With r2SCAN, we obtain for NbSbO4 in Pnna (remark: without LO-TO splitting) a maximum zone-center phonon frequency (no LO-TO splitting) of 917 1/cm.
With r²SCAN+rVV10, we obtain for CsNbB2O6 in Pmn21 (remark: without LO-TO splitting) a maximum zone-center phonon frequency (no LO-TO splitting) of 1526 1/cm.
With r²SCAN+rVV10, we obtain for HgTe2O5 in P21 (remark: without LO-TO splitting) a maximum zone-center phonon frequency (no LO-TO splitting) of 760 1/cm.
Calculations on zinc platinum sulfide (ZnPtS2) in P42/mmc with r2SCAN (remark: without LO-TO splitting) yield a maximum zone-center phonon frequency (no LO-TO splitting) of 409 1/cm.
With r²SCAN+rVV10, we obtain for NbO2F in Cc (remark: without LO-TO splitting) a maximum zone-center phonon frequency (no LO-TO splitting) of 971 1/cm.
With r2SCAN, we obtain for Ti3O4(OH)4 in C2 (remark: without LO-TO splitting) a maximum zone-center phonon frequency (no LO-TO splitting) of 3565 1/cm.
With r2SCAN, we obtain for KNaB10C2 in I4mm (remark: without LO-TO splitting) a maximum zone-center phonon frequency (no LO-TO splitting) of 1308 1/cm.
Calculations on Ba4O3(O2) in I4mm with r2SCAN (remark: without LO-TO splitting) yield a maximum zone-center phonon frequency (no LO-TO splitting) of 932 1/cm.
With r2SCAN, we obtain for YOBr in P4/nmm (remark: without LO-TO splitting) a maximum zone-center phonon frequency (no LO-TO splitting) of 542 1/cm.
With r²SCAN+rVV10, we obtain for HgV2O6 in P-1 (remark: without LO-TO splitting) a maximum zone-center phonon frequency (no LO-TO splitting) of 1005 1/cm.
With r²SCAN+rVV10, we obtain for sodium lithium yttrium fluoride (NaLiY2F8) in Cmcm (remark: without LO-TO splitting) a maximum zone-center phonon frequency (no LO-TO splitting) of 567 1/cm.
Calculations on Pb5Bi2O4F8 in P-1 with r²SCAN+rVV10 (remark: without LO-TO splitting) yield a maximum zone-center phonon frequency (no LO-TO splitting) of 588 1/cm.
With r²SCAN+rVV10, we obtain for K2TeS2 in Cmc21 (remark: without LO-TO splitting) a maximum zone-center phonon frequency (no LO-TO splitting) of 338 1/cm.
With r2SCAN, we obtain for zircon ScVO4 (remark: without LO-TO splitting) a maximum zone-center phonon frequency (no LO-TO splitting) of 939 1/cm. As measured, it has a highest zone-centre phonon of 914.2 cm⁻¹ (powder, Raman).
Calculations on RbTiF5 in C2/m with r2SCAN (remark: without LO-TO splitting) yield a maximum zone-center phonon frequency (no LO-TO splitting) of 640 1/cm.
With r2SCAN, we obtain for cesium barium fluoride (Cs2BaF4) in Cmmm (remark: without LO-TO splitting) a maximum zone-center phonon frequency (no LO-TO splitting) of 284 1/cm.
Calculations on magnesium aluminum nitride (Mg3AlN3) in R3m with r2SCAN (remark: without LO-TO splitting) yield a maximum zone-center phonon frequency (no LO-TO splitting) of 733 1/cm.
With r²SCAN+rVV10, we obtain for sodium zinc phosphide (NaZnP) in P213 (remark: without LO-TO splitting) a maximum zone-center phonon frequency (no LO-TO splitting) of 322 1/cm.
With r²SCAN+rVV10, we obtain for RbIBr2 in C2/m (remark: without LO-TO splitting) a maximum zone-center phonon frequency (no LO-TO splitting) of 168 1/cm.
Calculations on NaLi3(SO4)2 in P21 with r2SCAN (remark: without LO-TO splitting) yield a maximum zone-center phonon frequency (no LO-TO splitting) of 1195 1/cm.
Calculations on potassium bismuth tungsten oxide (K5BiWO4) in P21 with r2SCAN (remark: without LO-TO splitting) yield a maximum zone-center phonon frequency (no LO-TO splitting) of 949 1/cm.
With HSE06, we obtain for K2Pd(CN)4 in P-1 (remark: without LO-TO splitting) a maximum zone-center phonon frequency (no LO-TO splitting) of 2263 1/cm.
With r²SCAN+rVV10, we obtain for NaSbB6O12 in P-3 (remark: without LO-TO splitting) a maximum zone-center phonon frequency (no LO-TO splitting) of 1495 1/cm.
With r²SCAN+rVV10, we obtain for hafnium sulfide (HfS2) in P42/mnm (remark: without LO-TO splitting) a maximum zone-center phonon frequency (no LO-TO splitting) of 426 1/cm. In experiments on HfS2 (1T, P-3m1), the highest zone-centre phonon is 340.2 cm⁻¹ (300 K, Raman scattering).
Calculations on yttrium silver selenide (YAgSe2) in P-3m1 with r²SCAN+rVV10 (remark: without LO-TO splitting) yield a maximum zone-center phonon frequency (no LO-TO splitting) of 208 1/cm.
With r2SCAN, we obtain for LaCuTeSe in P21/m (remark: without LO-TO splitting) a maximum zone-center phonon frequency (no LO-TO splitting) of 179 1/cm.
Calculations on cubic Rb2KGaF6 with r2SCAN (remark: without LO-TO splitting) yield a maximum zone-center phonon frequency (no LO-TO splitting) of 549 1/cm.
With r2SCAN, we obtain for Li3SbS4 in Pmn21 (remark: without LO-TO splitting) a maximum zone-center phonon frequency (no LO-TO splitting) of 407 1/cm.
With r2SCAN, we obtain for hexagonal La2O2S in P-3m1 (remark: without LO-TO splitting) a maximum zone-center phonon frequency (no LO-TO splitting) of 408 1/cm.
With r²SCAN+rVV10, we obtain for potassium mercury antimonide (K4HgSb2) in R-3m (remark: without LO-TO splitting) a maximum zone-center phonon frequency (no LO-TO splitting) of 192 1/cm.
With r2SCAN, we obtain for cesium scandium fluoride (CsScF4) in P4/mmm (remark: without LO-TO splitting) a maximum zone-center phonon frequency (no LO-TO splitting) of 497 1/cm.
With r2SCAN, we obtain for CaBrCl in P4/nmm (remark: without LO-TO splitting) a maximum zone-center phonon frequency (no LO-TO splitting) of 247 1/cm.